Relaxed structures from a DFT study of W on Zr's site in ZrO2 (P21/c)

They can include metastable forms and reference structures, such as a clean host or a free molecule. Learned potentials proposed many of the starting structures, and made any amorphous part.

A periodic cell (O48WZr23, charge -4), relaxed in r2SCAN with forces of up to 0.23 eV/Å left:
72
Lattice="6.0144 -5.2253 -5.2696 6.0144 5.2253 -5.2696 3.4302 0 10.5104" pbc="T T T"
O 8.473 0.814 -7.031
Zr 10.384 -0.21 -6.79
Zr 7.362 -2.91 -6.37
Zr 7.329 2.401 -6.358
O 9.081 -1.806 -6.042
O 10.863 1.251 -5.281
O 6.276 -1.252 -5.167
O 6.192 3.961 -5.212
O 11.399 -1.341 -5.094
O 7.983 -3.562 -4.508
O 8.057 1.772 -4.436
Zr 9.68 -2.48 -4.121
Zr 9.805 2.868 -4.146
Zr 12.029 0.206 -3.764
Zr 6.896 0.23 -3.737
O 8.621 -0.863 -3.436
W 6.944 -4.866 -3.094
O 5.313 1.337 -2.75
O 5.015 -3.81 -2.664
O 10.461 1.361 -2.728
O 5.861 -1.313 -2.547
O 10.918 -1.35 -2.483
O 5.949 3.804 -2.538
O 8.259 -3.586 -2.078
O 2.538 0.83 -1.86
O 7.673 0.919 -1.858
O 12.808 0.923 -1.894
Zr 4.262 -0.28 -1.543
Zr 9.382 -0.218 -1.502
Zr 14.564 -0.204 -1.54
Zr 6.525 -2.936 -1.207
Zr 6.45 2.359 -1.075
O 3.052 -1.771 -0.835
O 8.189 3.461 -0.767
O 8.142 -1.523 -0.649
O 4.895 1.219 -0.133
O 10.061 1.253 -0.111
O 5.363 -1.296 0.109
O 10.571 -1.282 0.14
O 7.336 -3.646 0.689
O 7.284 1.629 0.779
O 12.391 1.691 0.774
Zr 8.982 -2.412 1.066
Zr 8.963 2.831 1.092
Zr 6.059 0.159 1.513
Zr 11.24 0.209 1.559
O 2.626 -0.82 1.761
O 7.731 -1.013 1.916
O 12.961 -0.911 1.85
O 7.729 4.274 1.85
O 9.667 -3.945 2.427
O 4.624 1.325 2.453
O 9.624 1.318 2.498
O 10.101 -1.389 2.727
O 10.111 3.862 2.718
O 4.949 -1.338 2.751
O 6.891 0.911 3.412
Zr 3.192 -0.139 3.644
Zr 8.551 -0.264 3.736
Zr 5.642 2.365 4.132
Zr 5.589 -2.813 4.159
O 7.28 -1.667 4.49
O 7.284 3.56 4.469
O 9.036 -3.817 4.925
O 4.115 1.284 5.126
O 9.185 1.261 5.133
O 4.519 -1.306 5.405
O 6.441 1.701 6.034
Zr 8.181 -2.455 6.327
Zr 8.164 2.881 6.327
Zr 5.234 0.193 6.73
O 6.937 -0.93 7.067

A periodic cell (O48WZr23, charge -3, atomic moments summing to 0.9 μB), relaxed in r2SCAN with forces of up to 0.50 eV/Å left:
72
Lattice="6.0144 -5.2253 -5.2696 6.0144 5.2253 -5.2696 3.4302 0 10.5104" pbc="T T T"
O 8.512 0.846 -7.038
Zr 10.322 -0.224 -6.759
Zr 7.338 -2.91 -6.369
Zr 7.329 2.419 -6.345
O 9.065 -1.784 -6.033
O 10.864 1.248 -5.32
O 6.263 -1.249 -5.16
O 6.218 3.991 -5.161
O 11.37 -1.336 -5.106
O 7.985 -3.594 -4.495
O 8.072 1.755 -4.439
Zr 9.836 2.835 -4.159
Zr 9.691 -2.481 -4.111
Zr 12.041 0.194 -3.758
Zr 6.897 0.233 -3.736
O 8.613 -0.875 -3.432
W 7.033 -4.953 -3.143
O 5.175 -3.881 -2.77
O 5.325 1.347 -2.748
O 10.471 1.342 -2.741
O 10.919 -1.363 -2.492
O 5.842 -1.345 -2.544
O 5.875 3.84 -2.511
O 8.206 -3.595 -2.093
O 2.536 0.846 -1.855
O 12.806 0.918 -1.886
O 7.672 0.912 -1.85
Zr 4.256 -0.269 -1.541
Zr 9.382 -0.221 -1.505
Zr 14.561 -0.194 -1.524
Zr 6.521 -2.937 -1.176
Zr 6.459 2.357 -1.072
O 3.071 -1.774 -0.84
O 8.179 3.474 -0.769
O 8.144 -1.55 -0.667
O 4.896 1.217 -0.125
O 10.054 1.26 -0.116
O 5.391 -1.308 0.101
O 10.565 -1.273 0.135
O 7.309 -3.619 0.701
O 7.276 1.649 0.782
O 12.38 1.71 0.786
Zr 8.985 -2.403 1.071
Zr 8.966 2.835 1.098
Zr 6.064 0.163 1.513
Zr 11.231 0.214 1.551
O 2.648 -0.88 1.738
O 7.745 -0.99 1.904
O 12.929 -0.921 1.865
O 7.731 4.283 1.854
O 9.66 -3.931 2.435
O 4.603 1.314 2.46
O 9.64 1.328 2.507
O 10.106 -1.378 2.736
O 4.962 -1.341 2.745
O 10.104 3.874 2.733
O 6.887 0.919 3.406
Zr 3.205 -0.147 3.632
Zr 8.549 -0.25 3.738
Zr 5.642 2.365 4.137
Zr 5.59 -2.813 4.155
O 7.277 -1.662 4.484
O 7.297 3.559 4.477
O 9.034 -3.802 4.935
O 4.098 1.29 5.122
O 9.19 1.274 5.135
O 4.507 -1.295 5.398
O 6.434 1.702 6.034
Zr 8.15 -2.433 6.324
Zr 8.148 2.886 6.332
Zr 5.22 0.201 6.733
O 6.922 -0.92 7.069

A periodic cell (O48WZr23, charge -3, atomic moments summing to 0.9 μB), relaxed in r2SCAN with forces of up to 0.18 eV/Å left:
72
Lattice="6.0144 -5.2253 -5.2696 6.0144 5.2253 -5.2696 3.4302 0 10.5104" pbc="T T T"
O 8.52 0.818 -7.036
Zr 10.306 -0.221 -6.773
Zr 7.354 -2.896 -6.394
Zr 7.354 2.441 -6.361
O 9.092 -1.791 -6.104
O 10.863 1.266 -5.329
O 6.228 3.92 -5.265
O 6.302 -1.265 -5.178
O 11.382 -1.313 -5.151
O 8.062 -3.54 -4.504
O 8.075 1.807 -4.405
Zr 9.777 -2.437 -4.17
Zr 9.86 2.86 -4.166
Zr 6.927 0.217 -3.753
Zr 12.111 0.236 -3.807
O 8.678 -0.841 -3.497
W 7.148 -4.784 -3.178
O 5.374 1.39 -2.764
O 5.251 -3.874 -2.69
O 10.48 1.345 -2.745
O 5.864 -1.325 -2.574
O 10.986 -1.347 -2.54
O 5.912 3.915 -2.531
O 2.554 0.839 -1.856
O 7.65 0.784 -1.786
O 12.791 0.828 -1.833
Zr 4.291 -0.24 -1.565
Zr 14.586 -0.203 -1.556
Zr 9.445 -0.22 -1.549
O 7.231 -4.781 -1.058
Zr 6.541 -2.872 -1.102
Zr 6.529 2.403 -1.118
O 3.119 -1.784 -0.881
O 8.314 -1.825 -0.867
O 8.364 3.313 -0.937
O 10.095 1.243 -0.123
O 4.935 1.25 -0.145
O 5.425 -1.254 0.064
O 10.595 -1.255 0.102
O 12.423 1.736 0.8
O 7.244 1.787 0.81
O 7.18 -3.304 0.998
Zr 9.025 2.841 1.048
Zr 9.002 -2.398 1.09
Zr 6.074 0.213 1.5
Zr 11.255 0.228 1.523
O 2.716 -0.789 1.675
O 7.877 -0.775 1.737
O 7.837 4.385 1.733
O 12.968 -0.888 1.815
O 9.683 -3.907 2.442
O 4.55 1.348 2.482
O 9.673 1.366 2.493
O 10.133 -1.37 2.718
O 5.032 -1.342 2.706
O 10.152 3.891 2.695
O 6.856 0.885 3.42
Zr 3.206 -0.108 3.603
Zr 8.571 -0.22 3.704
Zr 5.626 -2.807 4.122
Zr 5.644 2.385 4.14
O 7.375 -1.728 4.386
O 7.334 3.517 4.415
O 9.103 -3.857 4.975
O 9.215 1.248 5.119
O 4.067 1.287 5.117
O 4.622 -1.321 5.411
O 6.43 1.742 6.037
Zr 8.196 -2.446 6.322
Zr 8.191 2.903 6.312
Zr 5.25 0.197 6.718
O 6.993 -0.875 7.009

A periodic cell (O48WZr23, charge -4), relaxed in r2SCAN with forces of up to 0.16 eV/Å left:
72
Lattice="6.0144 -5.2253 -5.2696 6.0144 5.2253 -5.2696 3.4302 0 10.5104" pbc="T T T"
O 8.501 0.799 -7.028
Zr 10.339 -0.219 -6.776
Zr 7.371 -2.9 -6.395
Zr 7.355 2.428 -6.363
O 9.102 -1.797 -6.116
O 10.859 1.27 -5.304
O 6.22 3.907 -5.275
O 6.323 -1.273 -5.18
O 11.394 -1.313 -5.147
O 8.076 -3.527 -4.524
O 8.06 1.817 -4.399
Zr 4.814 -2.477 -4.17
Zr 9.768 -2.443 -4.179
Zr 6.93 0.212 -3.755
Zr 12.106 0.249 -3.813
O 8.688 -0.828 -3.501
W 7.124 -4.737 -3.147
O 5.371 1.385 -2.77
O 10.483 1.356 -2.732
O 5.159 -3.863 -2.636
O 5.865 -1.295 -2.564
O 10.989 -1.339 -2.534
O 5.917 3.892 -2.537
O 2.556 0.829 -1.871
O 7.654 0.789 -1.79
O 12.794 0.826 -1.833
Zr 4.289 -0.249 -1.565
Zr 14.587 -0.21 -1.563
Zr 9.45 -0.215 -1.549
Zr 6.535 -2.857 -1.1
Zr 6.524 2.4 -1.124
O 7.196 -4.764 -1.024
O 3.114 -1.795 -0.887
O 8.317 -1.805 -0.857
O 8.354 3.31 -0.932
O 4.947 1.255 -0.157
O 10.097 1.243 -0.119
O 10.604 -1.253 0.104
O 5.425 -1.247 0.062
O 12.438 1.715 0.793
O 7.247 1.781 0.815
O 7.184 -3.29 1.018
Zr 9.021 2.841 1.044
Zr 9.008 -2.402 1.089
Zr 3.83 -2.337 1.111
Zr 6.064 0.211 1.504
Zr 11.263 0.23 1.528
O 2.725 -0.741 1.631
O 7.876 -0.775 1.742
O 7.837 4.386 1.729
O 12.974 -0.892 1.81
O 9.687 -3.917 2.435
O 4.557 1.358 2.474
O 9.668 1.365 2.489
O 10.131 -1.377 2.714
O 5.032 -1.337 2.709
O 10.154 3.883 2.693
O 6.856 0.88 3.426
Zr 3.154 -0.1 3.577
Zr 8.571 -0.234 3.704
Zr 5.633 -2.805 4.128
Zr 5.637 2.38 4.135
O 7.387 -1.737 4.389
O 7.331 3.509 4.406
O 9.114 -3.874 4.965
O 9.211 1.236 5.117
O 4.065 1.291 5.115
O 4.63 -1.334 5.415
O 6.43 1.737 6.033
Zr 8.193 2.9 6.312
Zr 5.26 0.185 6.709
O 7.003 -0.886 7.005

A periodic cell (O96WZr47, charge -4), relaxed in r2SCAN:
144
Lattice="-4.2916 10.4506 -5.2504 -4.2916 -10.4506 -5.2504 -6.8758 0 10.5295" pbc="T T T"
W -7.621 0.374 -8.331
O -8.627 -1.414 -7.802
O -6.307 1.661 -7.332
O -6.92 -4.357 -7.066
Zr -10.188 -0.187 -6.802
Zr -8.047 2.314 -6.467
Zr -8.104 -2.855 -6.334
O -6.373 -1.783 -6.033
O -6.461 3.731 -5.885
O -4.704 -9.055 -5.547
O -4.538 -3.956 -5.361
O -4.529 6.487 -5.355
O -9.72 1.277 -5.272
O -4.481 1.295 -5.335
O -9.164 -1.302 -5.106
O -7.251 1.621 -4.55
O -7.341 -3.526 -4.418
O -7.328 6.925 -4.439
Zr -5.559 -7.652 -4.172
Zr -5.627 2.846 -4.163
Zr -5.57 8.098 -4.165
Zr -10.772 -2.398 -4.148
Zr -5.624 -2.381 -4.144
Zr -8.533 0.236 -3.752
Zr -8.52 -5.03 -3.698
Zr -3.398 -4.99 -3.73
Zr -3.398 0.216 -3.735
Zr -8.534 5.435 -3.716
Zr -3.385 5.451 -3.722
O -6.817 -6.132 -3.409
O -11.946 -0.88 -3.434
O -6.826 -0.897 -3.41
O -6.877 4.26 -3.326
O -5.255 -9.015 -2.673
O -10.112 -3.897 -2.714
O -4.97 -3.874 -2.733
O -10.114 1.341 -2.698
O -4.98 1.338 -2.731
O -4.979 6.548 -2.729
O -4.447 -6.513 -2.53
O -9.627 -1.352 -2.492
O -4.494 -1.333 -2.486
O -9.657 3.872 -2.457
O -4.491 3.881 -2.498
O -2.601 -4.257 -1.86
O -7.779 -4.357 -1.785
O -12.925 0.854 -1.821
O -7.774 0.919 -1.833
O -2.658 0.873 -1.827
O -7.778 6.089 -1.792
Zr -6.034 -5.478 -1.516
Zr -11.203 -0.228 -1.502
Zr -6.066 -0.212 -1.511
Zr -6.06 4.983 -1.496
Zr -8.978 -2.841 -1.079
Zr -3.817 -2.827 -1.088
Zr -3.813 2.377 -1.092
Zr -8.931 7.608 -1.069
Zr -9.01 2.389 -1.047
O -7.26 -6.953 -0.783
O -12.37 -1.768 -0.82
O -7.252 -1.731 -0.789
O -2.151 -1.683 -0.781
O -2.141 3.547 -0.808
O -7.211 8.675 -0.791
O -7.28 3.504 -0.745
O -10.545 -3.961 -0.086
O -5.392 -3.946 -0.11
O -10.561 1.242 -0.086
O -5.407 1.269 -0.108
O -10.542 6.468 -0.089
O -5.39 6.469 -0.088
O -10.062 -6.489 0.14
O -4.954 -6.471 0.145
O -10.048 -1.283 0.132
O -4.918 -1.266 0.143
O -4.926 3.942 0.138
O -10.113 3.914 0.19
O -8.219 -8.7 0.84
O -8.21 -3.499 0.839
O -13.497 1.671 0.783
O -8.195 1.696 0.823
O -3.078 1.729 0.803
O -13.386 -3.467 0.858
O -8.218 6.933 0.856
Zr -6.466 -7.625 1.118
Zr -6.466 -2.413 1.124
Zr -6.49 2.82 1.126
Zr -11.674 -2.332 1.154
Zr -11.806 2.724 1.215
Zr -9.412 -5.003 1.562
Zr -9.388 0.185 1.553
Zr -4.205 0.213 1.557
Zr -9.442 5.409 1.568
O -7.645 -0.905 1.841
O -2.482 -0.89 1.84
O -12.808 -0.801 1.778
O -7.695 -6.112 1.863
O -7.695 4.326 1.853
O -12.848 4.361 1.865
O -10.989 -3.869 2.544
O -5.817 -3.904 2.525
O -10.821 1.334 2.513
O -5.815 1.324 2.512
O -10.974 6.591 2.537
O -10.475 9.113 2.734
O -10.51 -6.578 2.757
O -5.319 -1.378 2.758
O -10.484 -1.332 2.766
O -10.535 3.874 2.817
O -5.353 3.865 2.762
O -8.666 -4.353 3.481
O -3.518 0.831 3.48
O -8.578 0.871 3.472
O -8.67 6.074 3.491
Zr -6.888 -0.239 3.741
Zr -12.245 -0.125 3.682
Zr -12.064 -5.453 3.758
Zr -6.954 -5.483 3.789
Zr -12.086 5.011 3.785
Zr -6.928 5.011 3.759
Zr -9.867 -8.126 4.182
Zr -9.868 -2.794 4.175
Zr -9.818 2.364 4.176
Zr -4.653 2.365 4.156
Zr -9.851 7.665 4.189
O -8.132 -6.996 4.504
O -8.093 -1.746 4.45
O -8.089 3.476 4.464
O -6.234 1.258 5.137
O -10.973 9.164 5.317
O -10.91 -6.468 5.369
O -10.914 -1.292 5.436
O -5.764 -1.284 5.378
O -10.897 3.948 5.423
O -9.07 -3.484 6.071
O -9.034 1.711 6.094
Zr -7.351 -2.396 6.373
Zr -7.331 2.827 6.372
Zr -5.092 0.212 6.774
O -8.536 -0.893 7.092
O -8.532 4.345 7.082
O -6.659 1.317 7.73
Zr -7.765 -0.21 9.024

A periodic cell (O96WZr47, charge -3, atomic moments summing to 0.9 μB), relaxed in r2SCAN with forces of up to 0.13 eV/Å left:
144
Lattice="-4.2916 10.4506 -5.2504 -4.2916 -10.4506 -5.2504 -6.8758 0 10.5295" pbc="T T T"
W -7.461 0.45 -8.403
O -8.699 -1.304 -7.786
O -6.96 -4.41 -7.053
Zr -10.301 -0.205 -6.768
Zr -8.079 -2.813 -6.371
O -7.392 0.453 -6.277
Zr -8.08 2.363 -6.339
O -6.254 -1.913 -6.161
O -6.333 3.434 -6.078
O -4.663 -9.079 -5.505
O -4.531 -3.989 -5.362
O -4.555 1.289 -5.358
O -4.546 6.483 -5.368
O -9.772 1.283 -5.309
O -9.226 -1.296 -5.144
O -7.372 -3.464 -4.426
O -7.367 7.005 -4.422
Zr -5.573 -7.665 -4.16
Zr -10.778 -2.399 -4.155
Zr -5.606 -2.395 -4.172
O -7.455 1.942 -4.226
Zr -5.569 8.133 -4.175
Zr -5.63 2.835 -4.125
Zr -8.508 0.246 -3.795
Zr -8.529 -5.014 -3.731
Zr -3.399 -5.017 -3.735
Zr -3.406 0.2 -3.735
Zr -8.532 5.468 -3.734
Zr -3.393 5.457 -3.739
O -6.814 -6.108 -3.454
O -11.948 -0.864 -3.465
O -6.779 -0.834 -3.502
O -6.755 4.458 -3.478
O -5.066 -9.09 -2.681
O -10.126 -3.891 -2.738
O -4.964 -3.873 -2.746
O -10.125 1.344 -2.72
O -4.982 1.343 -2.734
O -4.952 6.614 -2.741
O -4.483 -6.543 -2.546
O -9.624 -1.352 -2.528
O -4.502 -1.34 -2.491
O -9.644 3.884 -2.495
O -4.488 3.878 -2.509
O -7.796 -4.365 -1.809
O -2.646 -4.37 -1.789
O -12.941 0.85 -1.822
O -7.826 0.814 -1.783
O -2.664 0.863 -1.816
O -7.803 6.082 -1.789
Zr -6.047 -5.457 -1.541
Zr -11.201 -0.226 -1.528
Zr -6.074 -0.218 -1.524
Zr -6.053 5.022 -1.527
Zr -8.986 -2.837 -1.106
Zr -3.819 -2.824 -1.092
Zr -8.988 2.375 -1.097
Zr -3.811 2.384 -1.097
Zr -8.975 7.614 -1.091
O -12.357 -1.786 -0.857
O -7.253 -6.957 -0.813
O -7.234 -1.772 -0.839
O -2.145 -1.695 -0.816
O -7.239 3.47 -0.847
O -2.115 3.505 -0.82
O -7.247 8.697 -0.824
O -10.554 -3.964 -0.105
O -5.401 -3.944 -0.117
O -10.56 1.249 -0.099
O -5.404 1.264 -0.117
O -10.557 6.476 -0.102
O -5.392 6.485 -0.119
O -10.075 -6.491 0.124
O -4.935 -6.455 0.107
O -10.044 -1.276 0.104
O -4.93 -1.259 0.126
O -10.099 3.93 0.142
O -4.927 3.954 0.117
O -8.237 -8.68 0.833
O -8.227 -3.487 0.825
O -13.435 1.678 0.795
O -8.223 1.736 0.821
O -3.084 1.746 0.827
O -8.235 6.957 0.834
O -13.394 -3.456 0.857
Zr -6.473 -7.617 1.111
Zr -11.651 -2.354 1.126
Zr -6.489 -2.402 1.102
Zr -11.732 2.778 1.142
Zr -6.497 2.825 1.096
Zr -9.42 -4.999 1.547
Zr -9.425 0.199 1.546
Zr -4.237 0.215 1.535
Zr -9.435 5.426 1.544
O -12.771 -0.796 1.712
O -7.691 -6.094 1.831
O -7.661 -0.869 1.799
O -2.51 -0.867 1.829
O -12.824 4.37 1.824
O -7.683 4.351 1.8
O -11 -3.882 2.533
O -5.833 -3.881 2.517
O -10.935 1.345 2.531
O -5.823 1.343 2.503
O -10.995 6.576 2.535
O -10.516 -6.587 2.744
O -5.343 -1.355 2.74
O -10.458 -1.349 2.748
O -5.357 3.876 2.741
O -10.475 9.107 2.705
O -10.515 3.874 2.776
O -8.673 -4.354 3.47
O -3.516 0.849 3.471
O -8.631 0.873 3.455
O -8.679 6.064 3.468
Zr -12.077 -5.458 3.748
Zr -6.917 -0.226 3.722
Zr -12.279 -0.111 3.65
Zr -6.939 5.009 3.734
Zr -6.952 -5.469 3.755
Zr -12.066 5.003 3.763
Zr -9.878 -8.114 4.16
Zr -9.88 -2.796 4.167
Zr -9.855 2.373 4.173
Zr -4.676 2.393 4.15
Zr -9.854 7.666 4.175
O -8.097 -1.753 4.433
O -8.103 3.466 4.436
O -8.131 -6.997 4.456
O -6.253 1.262 5.124
O -10.97 9.141 5.272
O -10.916 -6.494 5.373
O -5.775 -1.274 5.353
O -10.909 3.965 5.398
O -10.873 -1.318 5.469
O -9.084 -3.481 6.1
O -9.082 1.726 6.083
Zr -7.362 -2.395 6.36
Zr -7.353 2.827 6.353
Zr -5.101 0.214 6.76
O -8.528 -0.872 7.075
O -8.533 4.355 7.059
O -6.675 1.324 7.728
Zr -7.759 -0.208 9.008

A periodic cell (O96WZr47, charge -4), relaxed in r2SCAN with forces of up to 0.13 eV/Å left:
144
Lattice="-4.2916 10.4506 -5.2504 -4.2916 -10.4506 -5.2504 -6.8758 0 10.5295" pbc="T T T"
W -7.491 0.483 -8.366
O -8.703 -1.343 -7.782
O -6.956 -4.417 -7.048
Zr -10.273 -0.212 -6.768
Zr -8.082 -2.825 -6.367
Zr -8.09 2.374 -6.333
O -6.267 -1.917 -6.15
O -7.438 0.463 -6.24
O -6.335 3.444 -6.062
O -4.654 -9.095 -5.508
O -4.533 -3.992 -5.357
O -4.548 6.473 -5.367
O -9.782 1.278 -5.277
O -4.564 1.288 -5.347
O -9.221 -1.311 -5.13
O -7.369 -3.476 -4.417
O -7.366 7.001 -4.416
Zr -10.778 -2.405 -4.151
Zr -5.609 -2.391 -4.169
O -7.456 1.952 -4.199
Zr -5.566 8.125 -4.171
Zr -5.527 -7.689 -4.14
Zr -5.629 2.826 -4.118
Zr -8.509 0.25 -3.793
Zr -8.517 -5.028 -3.725
Zr -3.398 -5.019 -3.731
Zr -3.41 0.194 -3.738
Zr -8.532 5.462 -3.729
Zr -3.394 5.452 -3.733
O -11.946 -0.868 -3.46
O -6.779 -0.832 -3.495
O -6.755 4.456 -3.47
O -6.808 -6.123 -3.445
O -10.123 -3.898 -2.734
O -4.966 -3.865 -2.741
O -10.129 1.345 -2.706
O -4.98 1.336 -2.726
O -4.956 6.595 -2.739
O -5.162 -9.077 -2.623
O -4.477 -6.516 -2.534
O -9.625 -1.354 -2.525
O -4.503 -1.339 -2.481
O -9.642 3.887 -2.495
O -4.487 3.866 -2.501
O -7.797 -4.37 -1.803
O -2.642 -4.362 -1.789
O -12.94 0.835 -1.82
O -7.828 0.811 -1.775
O -2.658 0.856 -1.82
O -7.803 6.076 -1.781
Zr -6.048 -5.464 -1.54
Zr -11.199 -0.229 -1.518
Zr -6.072 -0.217 -1.516
Zr -6.048 5.015 -1.525
Zr -8.99 -2.841 -1.102
Zr -3.821 -2.828 -1.086
Zr -8.991 2.376 -1.092
Zr -3.799 2.377 -1.085
Zr -8.968 7.614 -1.084
O -12.353 -1.8 -0.864
O -7.258 -6.962 -0.803
O -7.232 -1.777 -0.835
O -2.148 -1.699 -0.812
O -7.235 3.463 -0.842
O -2.103 3.494 -0.81
O -7.248 8.687 -0.811
O -10.551 -3.971 -0.1
O -5.404 -3.948 -0.112
O -10.551 1.252 -0.098
O -5.403 1.262 -0.108
O -10.557 6.477 -0.097
O -5.391 6.475 -0.113
O -10.078 -6.496 0.129
O -4.947 -6.454 0.116
O -10.033 -1.281 0.1
O -4.932 -1.262 0.135
O -10.092 3.928 0.145
O -4.923 3.946 0.122
O -8.246 -8.68 0.846
O -8.229 -3.49 0.829
O -13.432 1.697 0.787
O -8.224 1.733 0.825
O -3.069 1.727 0.827
O -8.238 6.948 0.842
O -13.399 -3.459 0.859
Zr -6.481 -7.62 1.119
Zr -6.491 -2.404 1.108
Zr -11.663 -2.327 1.134
Zr -11.745 2.765 1.143
Zr -6.498 2.817 1.101
Zr -4.228 0.214 1.546
Zr -9.436 5.416 1.548
Zr -9.428 -4.999 1.554
Zr -9.441 0.197 1.553
O -12.767 -0.757 1.669
O -7.691 -6.091 1.834
O -7.666 -0.873 1.804
O -2.506 -0.877 1.833
O -7.681 4.345 1.805
O -12.819 4.376 1.826
O -11.002 -3.879 2.54
O -5.831 -3.886 2.523
O -5.829 1.337 2.506
O -10.938 1.35 2.533
O -10.991 6.572 2.536
O -10.511 -6.589 2.749
O -5.348 -1.362 2.746
O -10.461 -1.344 2.749
O -5.358 3.868 2.748
O -10.473 9.101 2.712
O -10.514 3.873 2.785
O -8.672 -4.352 3.474
O -3.535 0.827 3.486
O -8.633 0.869 3.459
O -8.68 6.056 3.473
Zr -12.343 -0.099 3.621
Zr -6.921 -0.231 3.725
Zr -6.938 5.002 3.741
Zr -12.073 -5.469 3.758
Zr -6.951 -5.467 3.758
Zr -12.071 4.995 3.766
Zr -9.862 -8.122 4.167
Zr -9.89 -2.793 4.169
Zr -9.864 2.364 4.176
Zr -4.671 2.381 4.152
Zr -9.856 7.654 4.179
O -8.118 -7.001 4.447
O -8.101 -1.754 4.435
O -8.105 3.459 4.441
O -6.254 1.258 5.127
O -10.973 9.127 5.27
O -10.894 -6.5 5.374
O -5.778 -1.279 5.359
O -10.903 3.959 5.404
O -10.863 -1.336 5.481
O -9.08 -3.487 6.098
O -9.081 1.718 6.084
Zr -7.365 -2.398 6.364
Zr -7.354 2.821 6.359
Zr -5.103 0.206 6.765
O -8.527 -0.874 7.078
O -8.533 4.346 7.066
O -6.676 1.318 7.729
Zr -7.756 -0.217 9.014

A periodic cell (O96WZr47, charge -3, atomic moments summing to 0.9 μB), relaxed in r2SCAN with forces of up to 0.12 eV/Å left:
144
Lattice="-4.2916 10.4506 -5.2504 -4.2916 -10.4506 -5.2504 -6.8758 0 10.5295" pbc="T T T"
W -7.542 0.268 -8.414
O -8.698 -1.385 -7.773
O -6.395 1.648 -7.355
O -6.909 -4.348 -7.067
Zr -10.238 -0.191 -6.77
Zr -8.061 2.321 -6.416
Zr -8.096 -2.857 -6.329
O -6.375 -1.771 -6.038
O -6.458 3.703 -5.901
O -4.705 -9.033 -5.549
O -4.537 -3.957 -5.363
O -4.503 1.297 -5.351
O -4.528 6.499 -5.355
O -9.73 1.278 -5.301
O -9.185 -1.294 -5.118
O -7.284 1.652 -4.532
O -7.346 -3.518 -4.418
O -7.328 6.933 -4.436
Zr -5.587 -7.64 -4.178
Zr -5.615 2.849 -4.161
Zr -5.575 8.106 -4.163
Zr -10.775 -2.403 -4.143
Zr -5.616 -2.383 -4.15
Zr -8.528 -5.03 -3.701
Zr -3.397 -4.995 -3.728
Zr -8.534 0.223 -3.745
Zr -3.4 0.213 -3.74
Zr -8.53 5.437 -3.713
Zr -3.381 5.456 -3.722
O -6.823 -6.13 -3.411
O -11.944 -0.88 -3.439
O -6.823 -0.892 -3.42
O -6.863 4.276 -3.341
O -5.086 -9.079 -2.771
O -10.113 -3.896 -2.718
O -4.969 -3.881 -2.732
O -10.109 1.338 -2.713
O -4.982 1.339 -2.737
O -4.967 6.566 -2.728
O -4.464 -6.552 -2.523
O -9.624 -1.355 -2.501
O -4.493 -1.341 -2.491
O -9.653 3.875 -2.459
O -4.49 3.881 -2.502
O -7.777 -4.362 -1.787
O -2.608 -4.274 -1.85
O -12.922 0.854 -1.824
O -7.779 0.903 -1.828
O -2.663 0.874 -1.826
O -7.777 6.099 -1.791
Zr -6.032 -5.472 -1.517
Zr -11.203 -0.231 -1.506
Zr -6.062 -0.215 -1.514
Zr -6.061 4.988 -1.499
Zr -8.967 -2.844 -1.085
Zr -3.813 -2.827 -1.085
Zr -9.003 2.387 -1.054
Zr -3.823 2.382 -1.097
Zr -8.945 7.61 -1.073
O -7.25 -6.952 -0.784
O -12.356 -1.781 -0.831
O -7.24 -1.741 -0.796
O -2.126 -1.693 -0.784
O -7.272 3.499 -0.756
O -2.151 3.552 -0.807
O -7.213 8.7 -0.799
O -10.535 -3.971 -0.089
O -5.389 -3.956 -0.106
O -10.557 1.239 -0.092
O -5.406 1.266 -0.107
O -10.541 6.471 -0.086
O -5.388 6.474 -0.092
O -10.061 -6.5 0.139
O -4.934 -6.488 0.144
O -10.035 -1.289 0.121
O -4.914 -1.267 0.142
O -4.932 3.945 0.137
O -10.114 3.913 0.186
O -8.216 -8.705 0.834
O -13.368 -3.48 0.849
O -8.209 -3.501 0.841
O -13.475 1.626 0.779
O -8.198 1.699 0.823
O -3.084 1.74 0.81
O -8.216 6.937 0.846
Zr -6.47 -7.622 1.123
Zr -11.625 -2.382 1.133
Zr -6.468 -2.413 1.126
Zr -6.492 2.818 1.127
Zr -11.788 2.736 1.199
Zr -9.39 0.184 1.548
Zr -4.214 0.213 1.549
Zr -9.402 -5.017 1.562
Zr -9.438 5.413 1.565
O -12.776 -0.868 1.751
O -7.641 -0.898 1.836
O -2.497 -0.888 1.846
O -7.694 4.327 1.848
O -7.687 -6.117 1.865
O -12.852 4.351 1.866
O -10.978 -3.888 2.542
O -5.817 -3.9 2.533
O -10.851 1.324 2.507
O -5.802 1.326 2.519
O -10.976 6.584 2.54
O -10.508 -6.587 2.759
O -5.319 -1.365 2.763
O -10.468 -1.341 2.759
O -10.54 3.867 2.807
O -5.355 3.869 2.764
O -10.484 9.114 2.755
O -8.66 -4.356 3.482
O -8.588 0.874 3.462
O -3.477 0.864 3.466
O -8.67 6.079 3.482
Zr -6.896 -0.236 3.746
Zr -12.238 -0.132 3.654
Zr -12.059 -5.457 3.757
Zr -6.952 -5.482 3.794
Zr -12.085 5.012 3.784
Zr -6.933 5.005 3.755
Zr -9.867 -8.133 4.181
Zr -9.862 -2.798 4.174
Zr -9.827 2.36 4.17
Zr -4.657 2.376 4.16
Zr -9.844 7.662 4.193
O -8.14 -6.996 4.51
O -8.093 -1.747 4.457
O -8.097 3.476 4.464
O -6.231 1.258 5.136
O -10.921 -6.473 5.378
O -10.921 -1.284 5.421
O -5.766 -1.286 5.385
O -10.9 3.958 5.417
O -10.946 9.204 5.37
O -9.075 -3.488 6.078
O -9.045 1.708 6.084
Zr -7.357 -2.393 6.385
Zr -7.337 2.824 6.372
Zr -5.093 0.21 6.776
O -8.539 -0.887 7.098
O -8.533 4.34 7.087
O -6.659 1.315 7.731
Zr -7.765 -0.197 9.035
